Crystal & Space group & Case & Functional & Remark & Result & expt. \\
\hline
rhombohedral CoAg$_{6}$ & R$\bar{3}$m & - & PBEsol & - & formation energy 0.15 eV atom⁻¹ & - \\
trigonal In$_{2}$Al$_{4}$As$_{5}$Sb & P3m1 & at 8 GPa & HSE06 & - & length of lattice vector a 4.033 angstrom; lattice parameter c 19.83 angstrom; ρ 4.959 g cm⁻³; mean nearest-neighbor separation 2.431 angstrom; minimum distance from Al to its nearest neighbors 2.372 angstrom; maximum first-shell bond length around aluminum 2.528 angstrom & - \\
NaHgSe & C2/m & +2% uniaxial strain along [001] & TASK & - & electron band mass 0.38 m0 & - \\
C6H16O14 & P-1 & at 8 GPa & HSE06+D3 & - & volume per atom 6.2 Å³/atom & C6H16O14 (P-1) at ambient pressure: volume 7.50 Å³/atom (295 K, diffraction) \\
tetragonal W$_{2}$FePt$_{9}$ & P4/mmm & - & BLYP & - & magnetic moment per atom 0.21 μB per atom & - \\
monoclinic Na$_{5}$NpO$_{6}$ & C2/m & +0.75% biaxial strain in the (100) plane & r2SCAN & doubtful & hole effective mass m$_{h}$* harmonically averaged over directions 3.250 m0 & - \\
Cd2ScBiO6 & R3 & - & SevenNet-0 (machine-learned potential) & - & softest optical mode frequency at q = 0 (negative if unstable) 77.48 1/cm & - \\
trigonal HgMg$_{5}$Se$_{4}$Te$_{2}$ & P3m1 & - & PBEsol+D3 & - & electron band mass 0.13 m0 & - \\
TaFeGa5 & P4/mmm & - & r2SCAN & - & reflectivity at 589 nm 50.36 %; real part of the complex refractive index at 589 nm 3.412; extinction coefficient k at 589 nm 2.834; real part of the complex refractive index at 193 nm 1.578; extinction coefficient k at 193 nm 3.223 & - \\
tetragonal SrAg$_{2}$S$_{2}$ & I4$_{1}$/amd & +0.75% uniaxial strain along [100] & HSE06 & - & theoretical VBM–CBM gap 3.11 eV & - \\
tetragonal Cs$_{2}$SeCl$_{2}$Br$_{4}$ & I4/mmm & - & r2SCAN & - & volume per atom 34.3 Å³/atom & - \\
rhombohedral NiAg$_{2}$Mn$_{2}$O$_{6}$ & R3 & at 2 GPa & PBEsol & - & magnetic moment per atom 0.18 μB per atom & - \\